Computed values

crystal	symmetry	case	method	cell volume per atom [Å3/atom]	experiment
Sr3CrS5	P63/mcm	-	DFT-r2SCAN	22.1	-
In$_{2}$SnSe	No. 122	-	HSEsol	31.9	-
Sc$_{2}$HfN$_{3}$	No. 139	-	DFT-r2SCAN	11.4	-
Tl$_{2}$GeO$_{3}$	No. 36	-	DFT-r2SCAN	18.8	-
Li$_{3}$GaSiO$_{5}$	No. 33	-	DFT-HSE06	10.2	-
ordered ZnSiAs$_{0.5}$P$_{1.5}$	No. 5	-	DFT-r2SCAN	19.5	-
BiAuSe	No. 29	-	r2SCAN+D4	27.3	-
TiV$_{3}$N$_{4}$	No. 221	-	DFT-r2SCAN	9.1	-
BaPbTeO6	P312	-	DFT-r2SCAN	16.7	-
TiMoN$_{2}$	No. 59	-	DFT-HSE06	9.5	-
HfAu$_{2}$	No. 139	-	OFR2	18.0	-
TbSCl	P21/c	-	r2SCAN+rVV10	24.5	-
Ag$_{2}$GaBS$_{4}$	No. 82	-	r2SCAN+rVV10	18.5	-
Ba2Mn2O5	Cmcm	-	r2SCAN+U	14.7	-
Y4ThN5	I4/m	-	DFT-r2SCAN	15.2	-
SrHF$_{3}$	No. 62	-	r2SCAN+rVV10	11.6	-
Mg$_{3}$Si$_{4}$O$_{10}$(O$_{2}$)	No. 9	-	r2SCAN+rVV10	12.0	-
LiBa$_{3}$N	No. 12	spin-paired calculation	DFT-r2SCAN	40.9	-
Ti$_{3}$CBi	No. 63	-	r2SCAN+rVV10	16.0	-
monoclinic In$_{2}$Ge$_{2}$O$_{7}$	-	spin-paired calculation	DFT-r2SCAN	13.0	In2Ge2O7 (C2/m): volume = 12.73 Å³/atom (300 K, diffraction)
GeS$_{2}$F$_{12}$	No. 58	-	r2SCAN+rVV10	13.8	-
Ba10Bi4O3	I4/mmm	-	r2SCAN+rVV10	33.8	-
brannerite-type MgV$_{2}$O$_{6}$	-	-	r2SCAN+U	11.2	volume = 11.28 Å³/atom (diffraction)
SrNiAl$_{4}$	No. 51	-	DFT-r2SCAN	19.0	-
Ti$_{4}$CdC$_{3}$	No. 194	-	DFT-r2SCAN	12.6	-
NbNiAs$_{2}$	No. 62	-	DFT-r2SCAN	15.4	volume = 15.42 Å³/atom (diffraction)
K$_{2}$HgSnSe$_{4}$	No. 121	-	DFT-r2SCAN	29.1	volume = 28.27 Å³/atom (diffraction)
Ba2LaNbO6	C2/m	-	DFT-r2SCAN	16.2	volume = 16.10 Å³/atom (diffraction)
double perovskite Ba$_{2}$CaTeO$_{6}$	-	-	DFT-HSE06	14.8	-
La$_{3}$InS$_{6}$	No. 148	-	r2SCAN+rVV10	27.9	La3InS6 (P21212): volume = 24.05 Å³/atom (diffraction)
Li3LuP2	P-3m1	-	DFT-r2SCAN	15.4	-
Ca2MgZn	Cmcm	-	DFT-r2SCAN	27.9	-